Calculated properties

Nb₂O₅ (space group No. 59) by HSE06+D3(BJ) => calculated smallest direct gap 4.506 eV [measured: Nb2O5 (orthorhombic, Pbam): band gap = 3.5 eV]
GeN₈Si₅ (space group No. 82) by HSE06 => calculated smallest direct gap 5.266 eV
Na5YSe2S2 (space group P21) by HSE06@PBE => calculated smallest direct gap 3.604 eV
CsI (space group No. 225), -3% biaxial strain parallel to (001) by HSE06 => calculated smallest direct gap 5.119 eV [measured: unstrained CsI (Pm-3m): band gap = 6.2 eV]
AlAuSe₂, two-dimensional structure, +3% equibiaxial in-plane strain by RPBE => calculated smallest direct gap 0.749 eV
vacancy-ordered double perovskite Cs₂I₆Pt by PBEsol => calculated smallest direct gap 0.398 eV [measured: optical gap = 1.3 eV (powder, UV-vis-NIR with integrating sphere)]
SSeSnZn, two-dimensional structure by HSE06 (remark: doubtful) => calculated smallest direct gap 1.014 eV
rutile TiO2 (space group P42/mnm), +1.5% biaxial strain in the (100) plane, other dimensions held by HSE06 => calculated smallest direct gap 3.287 eV [measured: unstrained TiO2 (rutile, P42/mnm): smallest direct gap = 3.2 eV]
Zn4SnSiO8 (space group I-4) by PBE0@PBE => calculated smallest direct gap 4.388 eV
Ca₃F₈Pb (space group No. 123), sheared by +1.8% between the [110] and [001] axes by HSE06@PBE => calculated smallest direct gap 6.059 eV
LaBiAl2O6 (space group P-3m1), on the lattice of LaLuAl2O6 by PBE => calculated smallest direct gap 2.653 eV
anatase-type O₂Zr by HSE06@PBE => calculated smallest direct gap 6.128 eV [measured: O2Zr (monoclinic, P21/c): smallest direct gap = 5.3 eV (electron energy loss spectroscopy)]
MoS2, sheet by PBE => calculated smallest direct gap 1.684 eV
TeZn by PBE0 => calculated smallest direct gap 2.785 eV [measured: band gap = 2.39 eV (2 K)]
Na6SbBi (space group P-6m2), +1% uniaxial strain along [0001] by LDA (remark: doubtful: the gap is so narrow that the bands may be crossed or inverted) => calculated smallest direct gap 0.110 eV
BiClTe, two-dimensional structure by PBEsol => calculated smallest direct gap 1.805 eV
HfO₈Si₂Sn (space group No. 119) by PBEsol => calculated smallest direct gap 2.871 eV
BaCaO₆Zr₂ (space group No. 123), 5 GPa by PBEsol => calculated smallest direct gap 3.479 eV
AlGaIn₂S₆ (space group No. 146), 4 GPa by HSE06@PBE => calculated smallest direct gap 2.099 eV
CrO3 (space group Ama2) by HSE06 => calculated smallest direct gap 3.443 eV [measured: band gap = 2.0 eV]
spinel Sn3N4 (space group Fd-3m), at 9 GPa by HSE06@PBE => calculated smallest direct gap 2.022 eV [measured: Sn3N4 (γ, spinel, Fd-3m) at ambient pressure: band gap = 1.55 eV]
Ge₄SSe₃ (space group No. 6), -2.4% biaxial strain parallel to (001) by LDA => calculated smallest direct gap 0.536 eV
Al₂GaInO₆ (space group No. 8), +3% biaxial strain parallel to (100) by PBEsol => calculated smallest direct gap 2.702 eV
GeLi₂O₃ (space group No. 36) by HSE06@PBE => calculated smallest direct gap 5.600 eV [measured: optical gap = 6.0 eV]